{"compound": "intermetallic WCoCuAl", "space_group": "Pmm2", "method": "SCAN", "mean density of states in a window of roughly ±0.2 eV centred on E_F [states/eV per atom]": 0.497, "average v_F [10⁵ m/s]": 4.073}
{"compound": "KCuNbN2", "space_group": "P-4m2", "method": "DFT (PBEsol)", "mean density of states in a window of roughly ±0.2 eV centred on E_F [states/eV per atom]": 0.524}
{"compound": "ZrMoN2 (zirconium molybdenum nitride)", "space_group": "P-6m2", "method": "DFT-LDA", "volume [Å³ per atom]": 10.5}
{"compound": "Rb3TiF7 (rubidium titanium fluoride)", "space_group": "P4/mbm", "system": "(001) plane strained biaxially by +1%", "method": "PBE+D2", "calculated smallest direct gap [eV]": 3.150}
{"compound": "Sc2Ti2O7", "space_group": "C2/m", "system": "+1.5% uniaxial strain along [100]", "method": "GW (G₀W₀@PBE)", "calculated bandgap [eV]": 5.78}
{"compound": "Ge3SiC2", "space_group": "P3m1", "system": "P = 4 GPa", "method": "r2SCAN meta-GGA", "volume [Å³ per atom]": 16.0}
{"compound": "In3P2Sb", "space_group": "Imm2", "method": "DFT (PBEsol)", "unit cell dimension a [Å]": 4.300, "b-axis lattice constant [Å]": 12.91, "c lattice constant [Å]": 6.087, "density [g/cm3]": 5.188, "average nearest-neighbour interatomic distance [Å]": 2.588, "shortest P–neighbor distance in the first coordination shell [Å]": 2.551}
{"compound": "B2 MgAg", "system": "+1.5% uniaxial deformation along [110]", "method": "PET-OMAD-S (machine-learned potential)", "remark": "without LO-TO splitting", "highest optical phonon frequency at Γ [cm^-1]": 214}
{"compound": "ZnTe (zinc telluride)", "method": "DFT (PBEsol)", "harmonic average of the effective mass of holes over crystal directions [m_0]": 0.185, "experimental value": "hole mass 0.68 m_e (zincblende, 300 K)"}
{"compound": "intermetallic Co3Fe", "space_group": "Pm-3m", "method": "DFT (PBEsol)", "largest local spin magnetic moment μ_spin [μ_B]": 2.484}
{"compound": "4H-Ge", "method": "GFN1-xTB (tight binding)", "C44 [GPa]": 27.63, "VRH Poisson's ratio": 0.306, "Vickers hardness (empirical model) [GPa]": 4.684, "longitudinal sound velocity v_l (polycrystalline) [km s⁻¹]": 4.739, "S-wave velocity of the polycrystalline material [km s⁻¹]": 2.504, "Debye temperature (elastic) [K]": 287.4, "experimental value": "Ge (Fd-3m): Poisson's ratio 0.28, microindentation hardness 7.644 GPa, longitudinal speed of sound 5.41 km/s, transverse speed of sound 3.18 km/s (298 K, quasi-isotropic); Ge (phase not stated): Debye temperature 374 K (low-temperature value)"}
{"compound": "Dy3Co9Al3Si2 (dysprosium cobalt aluminum silicide)", "space_group": "P-62m", "method": "DFT (PBE)", "remark": "4f levels left out", "calculated band gap on the k-point mesh, which may exceed the true gap (0 if below 0.1 eV) [eV]": 0.00}
{"compound": "AuP2Cl", "space_group": "Cmcm", "system": "P = 1.5 GPa", "method": "DFT (PBE)", "unit cell dimension a [Å]": 4.010, "b-axis lattice constant [Å]": 12.73, "c lattice constant [Å]": 6.530, "density [g/cm3]": 5.867, "average nearest-neighbour interatomic distance [Å]": 2.452, "average P-site bond length (3 nearest neighbors) [Å]": 2.335}
{"compound": "WVN2 (tungsten vanadium nitride)", "space_group": "P6_3/mmc", "system": "+3.6% uniaxial deformation along [11-20]", "method": "PW91", "mean density of states in a window of roughly ±0.2 eV centred on E_F [states/eV per atom]": 0.298}
{"compound": "Sc2Se3 (scandium selenide)", "space_group": "R-3m", "method": "DFT-LDA", "calculated bandgap [eV]": 0.91, "experimental value": "Sc2Se3 (Fddd): band gap 2.13 eV"}
{"compound": "intermetallic Li2NiIn", "space_group": "F-43m", "system": "+2.4% biaxial strain in (111), no Poisson relaxation", "method": "DFT (PBEsol)", "mean density of states in a window of roughly ±0.2 eV centred on E_F [states/eV per atom]": 0.478, "average v_F [10⁵ m/s]": 6.621, "ΔE vs. the undeformed cell [meV per atom]": 7.222, "average in-plane stress (σ_xx + σ_yy)/2 (tensile > 0) [GPa]": 3.456}
{"compound": "zinc-blende InP", "space_group": "F-43m", "system": "-1% biaxial strain in the (001) plane", "method": "DFT-LDA", "volume [Å³ per atom]": 24.9, "experimental value": "unstrained InP (F-43m): volume 25.27 Å³/atom (diffraction)"}
{"compound": "CdSc2O4 (cadmium scandium oxide)", "space_group": "I-4", "method": "r2SCAN meta-GGA", "density [g/cm3]": 3.704, "average nearest-neighbour interatomic distance [Å]": 2.018, "unit cell dimension a [Å]": 5.000, "c lattice constant [Å]": 9.552, "average O-site bond length (3 nearest neighbors) [Å]": 2.063}
{"compound": "Ba2TiSnO6 (barium titanium tin oxide)", "space_group": "P4/mmm", "system": "+2.4% uniaxial deformation along [001]", "method": "PET-MAD-S 1.6 (machine-learned potential)", "ΔE vs. the undeformed cell [meV per atom]": 5.473, "uniaxial stress σ (positive in tension) [GPa]": 5.219}
{"compound": "K2CoMnF7 (potassium cobalt manganese fluoride)", "space_group": "Imma", "method": "r2SCAN meta-GGA", "calculated band gap on the k-point mesh, which may exceed the true gap (0 if below 0.1 eV) [eV]": 0.00}
{"compound": "zinc-blende GaN", "space_group": "F-43m", "system": "+2% biaxial strain in the (110) plane", "method": "DFT (PBEsol)", "calculated smallest direct gap [eV]": 1.399, "experimental value": "unstrained GaN (zincblende, F-43m): band gap 3.3 eV (0 K)"}
{"compound": "SiGe", "space_group": "P-3m1", "method": "GFN1-xTB (tight binding)", "C44 [GPa]": 29.60}
{"compound": "intermetallic Pt2NiCu3", "space_group": "P-3m1", "method": "revTPSS", "remark": "doubtful: it includes the strain energy of another functional's geometry", "enthalpy of formation [eV/atom]": -0.02}
{"compound": "Mg4AlSb (magnesium aluminum antimonide)", "space_group": "R-3m", "system": "using the Mg4InSb cell parameters", "method": "r2SCAN meta-GGA", "remark": "doubtful", "mean density of states in a window of roughly ±0.2 eV centred on E_F [states/eV per atom]": 0.190}